[PBEsol+D3(BJ)] La3N2S (P-3m1): density of states within about 0.2 eV of the Fermi level = 0.234 states/eV per atom
[PET-OMat-S (machine-learned potential)] Co₄N (Pm-3m), +2% uniaxial strain parallel to [111]: volume = 10.4 Å³/atom
[DD-RSH-CAM] MgZnS₂ (P3m1): calculated band gap = 4.41 eV
[HSE06] chalcopyrite ZnSnSb₂, +0.75% (110) biaxial strain: calculated smallest direct gap = 0.381 eV, energy relative to the unstrained cell = 1.132 meV/atom, mean in-plane stress, positive in tension = 0.759 GPa [experiment: unstrained ZnSnSb2 (chalcopyrite, I-42d): band gap = 0.4 eV (298 K)]
[PET-OMat-S (machine-learned potential)] NbNiSn (P63/mmc): formation energy = -0.17 eV/atom
[PBEsol] Zr₃ON (R32): bulk modulus = 201 GPa
[PBEsol+SOC] ScTiFe₄ (F-43m) (remark: doubtful): calculated band gap = 0.00 eV
[r2SCAN+D3(BJ)] Ti₂Mo₂S₅Te₃ (P3m1), +0.75% uniaxial strain parallel to [1-100]: lattice constant a = 3.387 Å, density = 5.408 g/cm³, mean distance to the nearest neighbour = 2.495 Å, shortest distance from Mo to its first shell of neighbours = 2.427 Å, longest distance from Mo to its first shell of neighbours = 2.716 Å, mean transverse strain = -0.255 %
[HISS] A15-type V₃Ge, -2.4% uniaxial strain parallel to [110]: calculated band gap = 0.00 eV [experiment: unstrained V3Ge (A15, Pm-3n): band gap = 0 eV (a metal, no gap)]
[HISS+SOC] K₂CdPbO₄ (P2/m) (remark: without LO-TO splitting): highest zone-center phonon = 533 cm-1
[PBEsol] pyrite-type SnO2 (Pa-3): bulk modulus = 212 GPa [experiment: bulk modulus = 246 GPa (powder, multi-anvil X-ray diffraction)]
[HSEsol] NiPd₃Zn₄As₄ (P-43m): density of states within about 0.4 eV of the Fermi level = 0.253 states/eV per atom
[r2SCAN+SOC] WNb₂Mo₅ (I4/mmm): volume = 16.2 Å³/atom
[rVV10] YInSe₃ (Cm): calculated band gap = 0.59 eV
[PBEsol] Mo2CoB2 (Immm), +1% biaxial strain in the (001) plane, other dimensions held: density of states within about 0.2 eV of the Fermi level = 0.536 states/eV per atom, energy relative to the unstrained cell = 4.876 meV/atom, mean in-plane stress, positive in tension = 7.608 GPa
[PBEsol] Ag₂SiS₃ (Cc), -1% uniaxial strain parallel to [010]: energy relative to the unstrained cell = 0.420 meV/atom, uniaxial stress, positive in tension = -0.650 GPa